With DFT-PBEsol, we obtain for Ge3HfO8 (P2/m, #10) a computed band-gap energy of 1.4 eV.
Calculations on zincblende ZnS (F-43m, #216) (+2.4% biaxial strain in the (001) plane) with Stillinger-Weber (force field) yield a cell volume per atom of 20 Å³/atom. Experimentally, unstrained ZnS (F-43m) has a volume of 20.51 Å³/atom (diffraction).
With PET-MAD-S 1.6+D3(BJ) (machine-learned potential), we obtain for Al4TeSeS2 (P3m1, #156) a lowest q = 0 optical phonon frequency ν_opt (minus sign if imaginary) of 23.19 1/cm.
With rev-vdW-DF2, we obtain for GeBi2SeTe3 (R3m, #160) a ρ_calc of 7.231 g/cc, an avg. NN distance r_NN of 3.004 Å, a lattice parameter a of 4.290 Å, a lattice parameter c of 41.16 Å and an average distance from the Bi site to its 6 nearest neighbors of 3.083 Å.
With DFT-PBEsol, we obtain for HfSrO3 (Imma, #74) (+1% uniaxial strain along [100], other dimensions held) an avg. NN distance r_NN of 2.159 Å, a shortest Sr–X distance (X in the first shell) of 2.503 Å and a d_max from Sr to its first coordination shell of 2.626 Å.
With DFT-PBE, we obtain for a 2D sheet of WTe2 a lattice parameter a of 3.507 Å, a unit-cell edge length b of 6.319 Å, an avg. NN distance r_NN of 2.769 Å and a geometric thickness (center to center of the outermost atoms) of 4.217 Å.
Calculations on a 2D sheet of Al2TeSe (-1% biaxial strain in its plane) with PBE0@PBE (remark: doubtful) yield a VBM depth below vacuum of 6.2 eV.
Calculations on Cd2SiO4 (I4/mmm) with DFT-PBE yield a ρ_calc of 6.911 g/cc, an avg. NN distance r_NN of 1.956 Å, a lattice parameter a of 3.558 Å, a lattice parameter c of 12.03 Å and an average distance from the Cd site to its 9 nearest neighbors of 2.511 Å.